Simulation summary

With r2SCAN meta-GGA, we obtain for monoclinic NiInGa<sub>4</sub> intermetallic (P2<sub>1</sub>/m, #11) an absolute value of the nuclear quadrupole coupling constant of indium of 211 MHz and a highest-frequency In NQR line of 32.5 MHz.

Calculations on monoclinic C<sub>6</sub>H<sub>9</sub>ClN<sub>2</sub>O<sub>6</sub>S (P2<sub>1</sub>, #4) with r2SCAN+rVV10 yield an absolute value of the nuclear quadrupole coupling constant of chlorine of 1.26 MHz and a highest-frequency Cl NQR line of 0.642 MHz.

Calculations on orthorhombic strontium cobalt boride (Sr<sub>2</sub>Co<sub>5</sub>B<sub>4</sub>) (Fmmm, #69) with r2SCAN meta-GGA yield an absolute value of the nuclear quadrupole coupling constant of boron of 0.503 MHz and a highest-frequency B NQR line of 0.252 MHz.

Calculations on triclinic MgVP<sub>2</sub>O<sub>7</sub> (P-1, #2) with r2SCAN+U yield an absolute value of the nuclear quadrupole coupling constant of vanadium of 5.18 MHz and a highest-frequency V NQR line of 1.07 MHz.

With r2SCAN+rVV10, we obtain for triclinic C<sub>14</sub>H<sub>18</sub>Br<sub>2</sub>N<sub>2</sub>Pd (P-1, #2) an absolute value of the nuclear quadrupole coupling constant of bromine of 290 MHz and a highest-frequency Br NQR line of 145 MHz.

Calculations on monoclinic BaGaAl intermetallic (C2, #5) with r2SCAN meta-GGA yield an absolute value of the nuclear quadrupole coupling constant of aluminum of 8.34 MHz and a highest-frequency Al NQR line of 2.50 MHz.

With r2SCAN meta-GGA, we obtain for tetragonal CaMoO<sub>4</sub> (calcium molybdate) (I4<sub>1</sub>/amd, #141) an absolute value of the nuclear quadrupole coupling constant of molybdenum of 2.87 MHz, a highest-frequency Mo NQR line of 0.862 MHz, an electric field gradient V<sub>zz</sub> at O of 1.84 ×10²¹ V/m², an EFG asymmetry parameter η at the O site of 0.49, an absolute value of the nuclear quadrupole coupling constant of oxygen of 1.14 MHz and a highest-frequency O NQR line of 0.328 MHz. Experimentally, CaMoO4 (I41/a) has a quadrupole coupling of 2.94 MHz (for Mo, for ⁹⁵Mo).

With r2SCAN meta-GGA, we obtain for orthorhombic ScTi intermetallic (Pbcm, #57) an absolute value of the nuclear quadrupole coupling constant of titanium of 19.2 MHz and a highest-frequency Ti NQR line of 4.08 MHz.

Calculations on ZnMnIrO6 (P-31c) with r2SCAN+U yield an absolute value of the nuclear quadrupole coupling constant of manganese of 8.83 MHz, a highest-frequency Mn NQR line of 2.65 MHz, an electric field gradient V<sub>zz</sub> at O of -7.38 ×10²¹ V/m², an EFG asymmetry parameter η at the O site of 0.42, an absolute value of the nuclear quadrupole coupling constant of oxygen of 4.57 MHz and a highest-frequency O NQR line of 1.33 MHz.

Calculations on orthorhombic yttrium rhodium arsenide (YRhAs) (Pnma, #62) with r2SCAN meta-GGA yield an absolute value of the nuclear quadrupole coupling constant of arsenic of 41.5 MHz and a highest-frequency As NQR line of 23.2 MHz.

With r2SCAN+rVV10, we obtain for tetragonal C<sub>20</sub>H<sub>36</sub>BrCuN<sub>4</sub> (I-4m2, #119) an absolute value of the nuclear quadrupole coupling constant of copper of 0.622 MHz, a highest-frequency Cu NQR line of 0.311 MHz, an electric field gradient V<sub>zz</sub> at Br of -2.19 ×10²¹ V/m², an EFG asymmetry parameter η at the Br site of 0.00, an absolute value of the nuclear quadrupole coupling constant of bromine of 16.4 MHz and a highest-frequency Br NQR line of 8.19 MHz.

With r2SCAN meta-GGA, we obtain for rhombohedral Ca<sub>2</sub>Pt<sub>3</sub>Ga intermetallic (R-3m, #166) an absolute value of the nuclear quadrupole coupling constant of gallium of 24.5 MHz and a highest-frequency Ga NQR line of 12.2 MHz.